First-principles data

GGA-PBEsol gives CsLaMoO$_5$ (No. 129) (remark: doubtful) an average electron effective mass of 8.46 mₑ.
GGA-PBE gives rhombohedral LaFeO3 (R-3c) (at 4 GPa) a net magnetization of 0.00 μB/atom. When LaFeO3 (orthorhombic perovskite, Pnma) at ambient pressure is measured, the saturation moment per atom is 0.0088 μB (single crystal, in a saturating field, weak ferromagnetic moment of canted antiferromagnet).
r²SCAN predicts that Pb$_2$ZrTiO$_6$ (No. 99) (remark: doubtful) has an average electron effective mass of 0.98 mₑ.
GGA-PBE predicts that Ag (No. 225) has an elastic stiffness constant C$_{44}$ of 46.14 GPa, a ν$_{VRH}$ of 0.365, a polycrystalline longitudinal elastic wave velocity v$_l$ of 3.496 km/s, a transverse wave speed c$_T$ in a polycrystalline solid of 1.612 km/s and a Debye temperature (elastic) of 206.5 K. As measured, it has a C44 of 46.12 GPa (fcc, single crystal, 300 K), a Poisson's ratio of 0.38 (fcc), a longitudinal speed of sound of 3.6 km/s (approximate), a transverse speed of sound of 1.656 km/s (298 K, quasi-isotropic) and a Debye temperature of 220 K (approximate value).
r²SCAN gives ZrMnSi (No. 62) (ferromagnetic) a net magnetization of 0.96 μB/atom.
LDA gives orthorhombic GeS (Pnma) a cell volume per atom of 19.1 Å^3/atom. In experiments on it, the volume is 20.54 Å³/atom (diffraction).
GFN1-xTB (tight binding) gives B8 AlP a cell volume per atom of 17.5 Å^3/atom.
r²SCAN gives HfZr$_2$TiO$_8$ (No. 21) an a-axis lattice constant of 5.574 Å, a b-axis length of 10.42 Å, a c of 5.580 Å, a density of 5.502 g/cm³ and a mean nearest-neighbor separation of 2.012 Å.
GFN1-xTB (tight binding) gives Ga3InAs4 (P-43m) a cell volume per atom of 24.3 Å^3/atom.
PET-MAD-S 1.6 (machine-learned potential) predicts that In$_5$PAsSb$_3$ (No. 160) has a Voigt–Reuss–Hill shear modulus of 21.84 GPa, a polycrystalline Young's modulus (Hill) of 56.93 GPa, an elastic stiffness constant C$_{11}$ of 80.34 GPa, an elastic stiffness constant C$_{12}$ of 32.28 GPa, an elastic stiffness constant C$_{13}$ of 29.62 GPa and an elastic stiffness constant C$_{33}$ of 90.17 GPa.
r²SCAN predicts that In$_2$AlP$_2$Sb (No. 119) ((001)-plane biaxial strain: +0.75%) has a lowest zone-center optical phonon frequency (negative if imaginary) of 49.43 cm⁻¹.
rSCAN gives a sheet of Re2S3Se a near-Fermi-level density of states (DOS, window half-width ≈ 0.2 eV) of 0.284 states/eV per atom.